DFT results

Formula & Space group & System & Method & Remark & Result & lab value \\
\hline
CoFeGeO4 & Pnma & - & PBE+U & - & cell parameter a 10.66 angstrom; length of lattice vector b 6.178 angstrom; unit-cell edge length c 4.990 angstrom & - \\
mercury zinc sulfide HgZnS2 & P3m1 & - & MACE-MPA-0 (machine-learned potential) & without LO-TO splitting & highest Γ-point phonon frequency 301 cm⁻¹ & - \\
Ti4Si3Ge & P2/m & ε_biax = +1% in the (001) plane & PBE & - & theoretical band gap 0.00 eV & - \\
MgSnO2 & P4mm & - & MACE-MPA-0+D3(BJ) (machine-learned potential) & - & average volume per atom 17.1 Å3/atom & - \\
SnSi3O8 & P-4m2 & - & r2SCAN & - & formation energy from the elements -2.54 eV per atom & - \\
calcium lanthanum tantalum oxide Ca3LaTa3O12 & R3m & - & PBEsol & - & theoretical Eg^dir 3.116 eV & - \\
lanthanum nickel oxide LaNiO3 & Pm-3m & - & PBEsol & - & average DOS within approximately ±0.2 eV of the Fermi level 0.279 states/eV per atom & - \\
TaSi2C3 & P3m1 & - & SevenNet-l3i5 (machine-learned potential) & - & formation energy from the elements -0.13 eV per atom & - \\
TiMoSe2Te2 & P-6m2 & +1.6% biaxial strain in the (0001) plane & vdW-DF & - & average DOS within approximately ±0.2 eV of the Fermi level 0.384 states/eV per atom & - \\
PbZrO3 (PZO) & Pm-3m & - & SCAN & - & theoretical band gap 2.75 eV & - \\
scandium yttrium nitride Sc3YN & Pm-3m & - & PBE & without LO-TO splitting & highest Γ-point phonon frequency 272 cm⁻¹ & - \\
zirconium molybdenum selenide ZrMoSe4 & - & isolated sheet & revPBE & - & E_vac − EF 5.48 eV & - \\
HgBr & I41/amd & - & PBEsol+D3(BJ) & - & average volume per atom 26.6 Å3/atom & HgBr (I4/mmm): volume = 30.00 Å³/atom (diffraction) \\
Mg5S4Se & R3m & - & PET-MAD-S 1.6 (machine-learned potential) & - & formation energy from the elements -1.63 eV per atom & - \\
BZrN2Cl & I-4m2 & - & HSEsol & - & theoretical Eg^dir 4.062 eV & - \\
ZnCd3Te2Se2 & Cmm2 & ε_biax = -0.5% in the (010) plane & PBEsol & - & reciprocal of the direction-averaged inverse hole effective mass 0.097 m0 & - \\